DFT results

* L12 AlCu3 (1 1 1) surface [Pm-3m], slab thickness = 4.3 Å: PET-OMat-S (machine-learned potential) E_surf 1.3 J/m²
* moganite (SiO2) [C2/c], (001) surface, 10.3 Å film: PBE0@PBE computed energy gap 4.7 eV; vs observed: bulk SiO2 (amorphous, fused silica): band gap = 9.0 eV (298 K)
* moly disulfide (MoS2), atomically thin sheet: rSCAN EA 4.5 eV
* hexagonal InGaO3 [P63/mmc], (10-10) surface, 11.5 Å film: PBE ionization potential 5.9 eV
* intermetallic PdAuSn8 (0 1 0) surface [C222], slab thickness = 11.6 Å: PBEsol E_surf 0.5 J/m²
* ordered Sn0.5Ge0.5S0.5Se0.5 (1 1 0) surface [Pmc21], slab thickness = 14.6 Å: HSE06@PBE computed energy gap 1.3 eV
* ordered Mg0.75Hg0.25S0.75Se0.25 [Pm], neutral mercury vacancy (V_Hg), relative to the pure elements, supercell of 32 atoms: PET-OMat-S (machine-learned potential) defect formation energy 2.0 eV
* ordered MoSSe0.25Te0.75 [P3m1]: PBE+D3(BJ) lattice parameter a 3.293 Å, cell parameter along the c axis 25.55 Å
* Ga2NP [P3m1]: PBEsol lattice parameter a 3.503 Å, cell parameter along the c axis 5.843 Å
* indium monoantimonide-I: PET-MAD-S 1.6 (machine-learned potential) atomic volume 35 Å³ per atom; vs observed: volume = 33.98 Å³/atom (diffraction)
* beta-GaAlO3, neutral gallium vacancy (V_Ga), 30-atom simulation cell: PBE mean outward NN displacement Δr around the defect 0.207 Å, maximum displacement of a host atom from its unrelaxed position 0.386 Å
* RhCo2Ni [Pmm2]: LDA (remark: doubtful: it includes the strain energy of another functional's geometry) E_form 0.1 eV per atom
* perovskite barium metastannate, indium at the barium position (In_Ba), site fraction 1/8: PBEsol energy of substitution 5.4 eV
* Cr3AlO4Cl4 [Amm2], atomically thin sheet, number of layers: 2: LDA largest local magnetic moment (spin contribution) 3.052 μB
* Al4GeO8 [C2/m], Mg substituting for Al (6-fold site), 1 in 8: PBEsol energy of substitution 3.2 eV
* ordered Cd0.5Hg0.5S [P3m1], neutral mercury vacancy (V_Hg) (site 2 of 3), relative to the pure elements, supercell of 36 atoms: MACE-MPA-0+D3(BJ) (machine-learned potential) defect formation energy 2.1 eV
* α-MoSi2 [I4/mmm], (001) surface, 15.7 Å film: PBEsol mean NN distance 2.556 Å, film thickness measured between the outermost atomic centers 14.13 Å, shortest interatomic distance 2.500 Å
* Fe2OSe [Cmmm], bromine at the oxygen position (Br_O), site fraction 1/8: PBEsol electronic DOS in a window of about ±0.4 eV centered on the Fermi energy 0.945 states/eV per atom, spin polarization P close to the Fermi level 1.78 %, net magnetic moment of the simulation cell (spin only) 1.275 μB, largest local magnetic moment (spin contribution) 2.774 μB
* KF [Fm-3m], (001) surface, 15.9 Å film: HSE06@PBE computed direct band gap 7.185 eV; vs observed: bulk KF (rocksalt, Fm-3m): band gap = 10.7 eV
* ScNbCo2Sb2 [R3m]: PET-OMat-S (machine-learned potential) (remark: without LO-TO splitting) highest Γ-point phonon frequency 267 cm⁻¹
* ordered Na0.5Li0.5BiO3 [R32]: r2SCAN (remark: doubtful: the cell and its end members may not have kept one structure) ΔH_mix relative to LiBiO3 (R-3c) and NaBiO3 (R-3c) 23.52 meV per atom
* HfWO4 [Cmmm], (010) surface, 10.4 Å film: PBE (remark: doubtful: it includes the strain energy of another functional's geometry) E_surf 0.9 J/m²
* ordered In0.25Ga0.75Te [P3m1], neutral tellurium vacancy (V_Te) (site 1 of 4), relative to the pure elements, supercell of 32 atoms: PBE+D3 (remark: doubtful: it includes the strain energy of another functional's geometry) defect formation energy 1.6 eV
* TaNb2CN2 [P3m1], lead at the niobium position (Pb_Nb) (next to 3 C and 3 N), site fraction 1/8: SevenNet-0 (machine-learned potential) energy of substitution 4.6 eV
* intermetallic Pt2Rh, film with its surfaces parallel to the (0001) planes, film thickness ~14 Å, {111}-oriented with respect to the parent cubic axes, Au in place of the outermost Pt: LDA computed energy gap 0.0 eV
* KCuS2 [Cmcm], (100) surface, 10.8 Å film: PET-MAD-S 1.6 (machine-learned potential) E_surf 0.2 J/m²
* ordered Hf0.25Ti0.75O2 [C222], neutral titanium vacancy (V_Ti) (site 2 of 2), 36-atom simulation cell: HSE03 computed largest E_g near the Fermi energy 2.059 eV, computed HOMO-LUMO energy gap ΔE_HL 1.352 eV, net magnetic moment of the simulation cell (spin only) 2 μB, largest local magnetic moment (spin contribution) 0.808 μB
* ordered Hf0.5Zr0.5GeO4 [I-4m2]: SevenNet-l3i5+D3(BJ) (machine-learned potential) E_form -2.6 eV per atom
* ordered HfSnS1.5Se2.5 [Cm]: PET-OMat-S+D3(BJ) (machine-learned potential) atomic volume 24 Å³ per atom
* W3MoS5Se3 [P3m1], Sb substituting for Se (site 1 of 3), 1 in 9: SevenNet-0+D3(BJ) (machine-learned potential) energy of substitution 1.2 eV
* HfTa2Ge6 [C222], (001) surface, 20.5 Å film: r2SCAN+rVV10 (remark: doubtful: it includes the strain energy of another functional's geometry) E_surf 2.3 J/m²
* ordered MgS0.8Te0.2 [R-3m], neutral copper in an interstitial position (Cu_i), relative to the pure elements, supercell of 30 atoms: PBE (remark: doubtful: it includes the strain energy of another functional's geometry) defect formation energy 2.5 eV